Formula	Space group	Case	experiment	Method	Result
HgTe5Zn4	Imm2	-	-	HSE03	theoretical smallest valence-to-conduction band gap at the same k-point 1.372 eV
OPoSr2	P4/nmm	-	-	HISS	theoretical smallest valence-to-conduction band gap at the same k-point 2.958 eV; directionally averaged hole effective mass (harmonic mean) 0.465 m_e
Ca4GeS5	-	thin (100)-oriented layer, around 9 Å in thickness, indices relative to the ordered structure's axes, outermost Ca exchanged for Pb	-	HSEsol	theoretical smallest valence-to-conduction band gap at the same k-point 2.326 eV
IrKS2	R-3m	(11-20) surface plane, 7.4 Å slab	-	HSEsol	theoretical smallest valence-to-conduction band gap at the same k-point 1.420 eV
rutile MgF2	P42/mnm	(110) surface, 13.1 Å film	bulk MgF2 (P42/mnm): band gap = 12.4 eV (reflectance)	r2SCAN+D4	theoretical smallest valence-to-conduction band gap at the same k-point 7.007 eV
beta-tellurium monoiodide	C2/m	-	TeI (P-1): band gap = 1.1 eV (300 K, thermal activation)	LDA	theoretical smallest valence-to-conduction band gap at the same k-point 0.651 eV
titanium orthosilicate	Cmmm	(010) surface plane, 12.6 Å slab	-	HSE06	theoretical smallest valence-to-conduction band gap at the same k-point 2.625 eV
In5GaP6	C2	-	-	HISS	theoretical smallest valence-to-conduction band gap at the same k-point 1.915 eV; directionally averaged hole effective mass (harmonic mean) 0.207 m_e
I2Na4O	I4/mmm	-	-	HSE06	theoretical smallest valence-to-conduction band gap at the same k-point 3.639 eV
Cd4HgTe5	Cm	(010) surface plane, 6.9 Å slab	bulk Cd4HgTe5 (alloy, F-43m): band gap = 1.05 eV (300 K, optical transmission)	WC	theoretical smallest valence-to-conduction band gap at the same k-point 1.485 eV
Al2As2BP	P3m1	(11-20) surface plane, 9.4 Å slab	-	HSE06	theoretical smallest valence-to-conduction band gap at the same k-point 1.296 eV
BrI4Na5	I4/mmm	(110) surface plane, 12.7 Å slab	-	HISS+SOC	theoretical smallest valence-to-conduction band gap at the same k-point 4.833 eV